Computed values

hafnia (HfO2) (I4/m, No. 87) / PBE0 / mean atomic volume 15.9 Å³/atom [experiment: HfO2 (P21/c): volume 11.53 Å³/atom (diffraction)]
gallium(III) arsenide (GaAs) / HSE / phonon thermal conductivity in the direction of highest conductivity at 300 K from HSE06 Boltzmann transport calculations 45.09 W/m·K
ordered CdSb0.75As0.25 (P2_1, No. 4), temperature: 300 / Boltzmann equation in r2SCAN+rVV10 / orientation-averaged phonon thermal conductivity at 300 K from r²SCAN Boltzmann transport calculations 0.89 W/m·K / worst-direction phonon thermal conductivity k_ph at 300 K (Boltzmann transport, r2SCAN) 0.76 W/m·K / max/min LTC anisotropy at 300 K (DFT-r2SCAN + BTE) 1.43 / average frequency-normalised phonon linewidth at 300 K (Boltzmann transport, r2SCAN) 4.70 % / Wigner coherence term as a fraction of the total lattice thermal conductivity at 300 K (r2SCAN, Boltzmann transport) 16.00 %
Cu3ZnS3Cl (R3m, No. 160) / r²SCAN / net magnetization 0.00 Bohr magnetons per atom
tin ditelluride (SnTe2) (P-3m1, No. 164), (01-11) surface plane / r2SCAN+rVV10 / work function 5.33 eV
Cu7Ge2 (30-32) surface (P-62m, No. 189) / GGA-PBEsol / work function 4.57 eV
Ge2SbAsSe2 (P3m1, No. 156) / r²SCAN / shear elastic modulus 17 GPa / Young's modulus E 42 GPa
Co2Ni13 (P-1), (11-3) surface / r²SCAN / surface energy per unit area 2.17 J/m^2
Sr2PbNbO6 (011) surface (P2_1/c, No. 14) / r²SCAN (remark: perhaps lowered by a distortion) / surface energy per unit area 0.50 J/m^2
Zr3Ni3Sb4 (I-43d, No. 220) / r²SCAN / ε_∞ 30.30 / lowest Γ-point optical vibrational wavenumber 94 cm⁻¹ / max. Gamma-point phonon frequency (incl. LO/TO splitting) 273 cm⁻¹
Ba2GaNbO6 (Fm-3m, No. 225) / r²SCAN / ρ 6.75 g/cc / energy relative to competing phases -5 meV atom⁻¹ / cohesion energy 5.98 eV per atom
GdMn2O5 (Pbam), element: Mn / PBEsol+U+V / average U value from linear response theory 7.26 eV / average intersite interaction V with the ligands from linear-response theory 1.13 eV / fraction of d character at the top of the valence band in PBEsol+U+V 10 %
Ti4SiC3 (P63/mmc), (10-15) surface / GGA-PBEsol / surface energy per unit area 3.06 J/m^2
KAg3Sn4Si6As12 (R3m, No. 160) / r2SCAN+rVV10 / shear elastic modulus 27 GPa / Young's modulus E 68 GPa
Fe2Cr3O12 (P21/c) / r²SCAN / net magnetization 0.00 Bohr magnetons per atom
La3MgH4 (P4/mmm) / r²SCAN / mean atomic volume 19.7 Å³/atom
dimolybdenum phosphide (Mo2P) (P-62m, No. 189) / r²SCAN / ρ 8.68 g/cc / energy relative to competing phases 166 meV atom⁻¹ / density of states at the Fermi energy 0.72 per eV per atom
calcium silicon nitride (CaSiN2) (I-42d, No. 122) / r2SCAN with the gap of HSE06, with independent particles / max. principal optical refractive index extrapolated to zero photon energy 2.09 / effective single-oscillator energy 9.3 eV
Na6Ho8O12(O2)3 (P2_1/c, No. 14) / r2SCAN0 / E_form -2.86 eV per atom
Ba3NTe (P6_3/mmc, No. 194) / r2SCAN+rVV10, from the optical spectrum / plasma frequency ω_p of the free electrons 2.63 eV
Mg2Sb2Te5 (P-3m1, No. 164), temperature: 900, bands: hse06, carriers: holes, doping: 19 / phonons at Γ and the response to a field (r2SCAN) / static dielectric constant ε_s (AMSET input) 57.7 / effective PO phonon energy ħω_PO 21 meV
Ti4ZnB6 (P-6m2) / r²SCAN / E_form -0.92 eV per atom
Ta2Ru4ZnSn (R-3m), (0001) surface / r²SCAN / surface energy per unit area 2.64 J/m^2
Li2SiS3 (Cmc2_1, No. 36) / r²SCAN / ρ 1.95 g/cc / energy relative to competing phases -10 meV atom⁻¹ / cohesion energy 3.98 eV per atom [experiment: density 1.97 g/cm³ (equilibrium orthorhombic, calculated from lattice parameters)]
caesium telluride (Cs2Te) (P4_2/mnm, No. 136) / r²SCAN / mean atomic volume 73.4 Å³/atom
YIrTe (F-43m, No. 216) / r2SCAN+rVV10 / net magnetization 0.00 Bohr magnetons per atom
Ti3NbN4 (R3m, No. 160) / linear response in r2SCAN / EPC constant λ 0.53
gamma'-MoC (P63/mmc) / r²SCAN / mean atomic volume 10.5 Å³/atom
Mg2ZnIn2GaAs3Se3 (Pmm2, No. 25) / r²SCAN / net magnetization 0.00 Bohr magnetons per atom
Rb3MgTiBr9 (P3m1, No. 156) / r²SCAN / ρ 3.81 g/cc / energy relative to competing phases 56 meV atom⁻¹ / cohesion energy 3.17 eV per atom
boron trioxide (B2O3) (Pbcn, No. 60), temperature: 300, bands: hse06, carriers: electrons, doping: 19 / strained cells' stresses (r2SCAN) / longitudinal modulus M passed to AMSET 392 GPa
InSn2SbO8 (C2/c, No. 15) / r²SCAN / ρ 6.99 g/cc / energy relative to competing phases 15 meV atom⁻¹ / cohesion energy 4.63 eV per atom